Calculated properties

With DFT (r2SCAN), we obtain for Hf2NbGa2 (#127) a total magnetic moment per atom of 0.00 μB/atom.
Calculations on HoPtSb (#216) with DFT (r2SCAN) (remark: 4f levels left out) yield a rate of change of the band gap with pressure of 72.3 meV/GPa, a calculated dE_g/d ln V of -8.08 eV, a calculated rate of change of the minimum vertical gap with the natural logarithm of volume of -8.08 eV and a K of 112 GPa.
With DFT (r2SCAN), we obtain for LaAu2Zn3 (#191) an occupation n_3d per Zn atom of 10 and a mean energy of the filled zinc 3d states measured from the Fermi level of -7.51 eV.
Calculations on C12H10N2NiO4 (C2/c) with r²SCAN+rVV10 yield a size of the Ni NMR quadrupolar coupling CQ of 5.27 MHz and a highest ν_NQR(Ni) of 2.63 MHz.
With r²SCAN+rVV10, we obtain for Ti3SbS8 (#166) an orbital-resolved DOS at EF for Ti 3d (eV⁻¹ per Ti atom) of 0.55, an orbital-resolved DOS at EF for Sb 5s (eV⁻¹ per Sb atom) of 0.42, an orbital-resolved DOS at EF for Sb 5p (eV⁻¹ per Sb atom) of 0.024 and an orbital-resolved DOS at EF for S 3p (eV⁻¹ per S atom) of 0.12.
Calculations on Y2Pd3CuSi4 (P-4m2) with DFT (r2SCAN) yield a formation energy of -0.83 eV atom⁻¹.
Calculations on SrIr3Ga4 (#123) with DFT (r2SCAN) yield a density of states at the Fermi level with spin-orbit coupling of 0.46 per eV per atom.
With hybrid DFT (HSE06), we obtain for Rb3KTl4Cl8 (#166) a calculated Eg (with SOC) of 4.36 eV.
Calculations on Ca2Mn3O8 (#12) with r²SCAN+U shifted to the HSE06 gap yield a direct absorption onset at α = 1 μm⁻¹ of 3.78 eV, a calculated absorption onset energy minus bandgap of 0.44 eV, a direct absorption onset at α = 10 μm⁻¹ of 4.12 eV, an absorption coefficient at 589 nm from direct transitions of 0.00 per μm and a theoretical maximum power conversion efficiency of a 0.5 μm thick solar cell from direct absorption of 0.7 %.
Calculations on Zr2MoZn (#123) with DFT (r2SCAN) yield an average Zr Bader charge of 1.12 e, an average Mo Bader charge of -1.22 e and an average Zn Bader charge of -1.02 e.
With DFT (r2SCAN), we obtain for AuSc4N3 (#194) a magnetisation μ0M of 0.082 T and an electron spin polarisation at εF of -34 %.
Calculations on MgTiRhGa (#216) with DFT (r2SCAN) yield an occupation n_3d per Ti atom of 3.0, a titanium 3d band centre (filled states only, valence band top at zero) of -1.45 eV, an occupation n_4d per Rh atom of 8.4, a rhodium 4d band centre (filled states only, valence band top at zero) of -2.65 eV, an occupation n_4s per Ga atom of 1.3 and a gallium 4s band centre (filled states only, valence band top at zero) of -7.08 eV.
Calculations on aluminate sodalite Sr4Al6O12Se with DFT (r2SCAN) yield a formation energy of -3.24 eV atom⁻¹.
With DFT (r2SCAN), we obtain for SrZrSi2O7 (#5) a rate of change of the band gap with pressure of 46.5 meV/GPa, a calculated dE_g/d ln V of -6.32 eV, a calculated rate of change of the minimum vertical gap with the natural logarithm of volume of -5.88 eV and a K of 136 GPa.
Calculations on SrIn3 (Cmcm) with DFT (r2SCAN) yield a resistivity–mean free path product along the worst axis of 91.5 ×10⁻¹⁶ Ω m².
With r²SCAN+U, we obtain for TlAc2CoO6 (#99) a CBM effective mass of 1.50 mₑ.
With r²SCAN+rVV10, we obtain for Na3Pb2TaSe6 (#12) a formation energy of -0.99 eV atom⁻¹.
Calculations on Ce3O4Te (P4/mmm) with hybrid DFT (HSE06) yield a calculated direct band gap of 0.45 eV.
With hybrid DFT (HSE06), we obtain for ZrSiS (P4/nmm) a calculated bandgap energy of 0.00 eV. When it is measured, the band gap is 0 eV (tetragonal layered, metallic, no gap).
With DFT (r2SCAN), we obtain for Zr2CSb (#194) a volume per atom of 18.0 Å3/atom.
Calculations on CsNp2O7 (#6) with r²SCAN+U yield a ΔE_hull of 55 meV per atom and a density of 6.84 g/cc.
With DFT (r2SCAN), we obtain for NaGd3Ti2Sb2O14 (#12) a magnetisation μ0M of 0.30 T.
With DFT (r2SCAN), we obtain for CuScSnSe3 (#12) a shortest Cu–Se distance of 2.40 Å, a shortest Sc–Se distance of 2.69 Å and a shortest Sn–Se distance of 2.94 Å.
Calculations on YPt2Sn (#63) with DFT (r2SCAN) yield an EFG tensor eigenvalue Vzz for Y of 5.82 ×10²¹ V/m², an Y-site field-gradient asymmetry parameter of 0.27, an EFG tensor eigenvalue Vzz for Sn of 11.7 ×10²¹ V/m² and a Sn-site field-gradient asymmetry parameter of 0.02.
Calculations on Y4AgIn (#123) with DFT (r2SCAN) yield an occupation n_5p per In atom of 2.3 and a mean energy of the filled indium 5p states measured from the Fermi level of -1.92 eV.
With r²SCAN+rVV10 shifted to the HSE06 gap, we obtain for BaSn2S3 (#11) a 589 nm refractive index for polarization 9° off the c-axis of 3.24, an index of refraction at 589 nm approximately perpendicular to the bc-plane of 3.32 and a b-axis refractive index at 589 nm of 3.41.
Calculations on Zr2Rh5Ga (#55) with DFT (r2SCAN) yield a volume per atom of 15.2 Å3/atom.
With r²SCAN+rVV10, we obtain for CaLaCo (#12) a size of the La NMR quadrupolar coupling CQ of 41.3 MHz, a highest ν_NQR(La) of 8.47 MHz, an EFG tensor eigenvalue Vzz for Co of -4.56 ×10²¹ V/m², a Co-site field-gradient asymmetry parameter of 0.21, a size of the Co NMR quadrupolar coupling CQ of 46.3 MHz and a highest ν_NQR(Co) of 9.88 MHz.
Calculations on KTlPuBr6 (#163) with r²SCAN+U yield a magnetisation μ0M of 0.13 T.
With DFT (r2SCAN), we obtain for Y6PtIn2 (#189) a N(EF) of 0.66 per eV per atom.
With hybrid DFT (HSE06), we obtain for CuCoTeO6 (Pc) a calculated bandgap energy of 2.01 eV.
Calculations on Cs2TlRhBr6 (#225) with r²SCAN+rVV10 yield an occupation n_5p per Cs atom of 6.0, a cesium 5p band centre (filled states only, valence band top at zero) of -7.13 eV, an occupation n_6s per Tl atom of 1.8, a thallium 6s band centre (filled states only, valence band top at zero) of -3.83 eV, an occupation n_6p per Tl atom of 1.0 and an occupation n_4d per Rh atom of 7.8.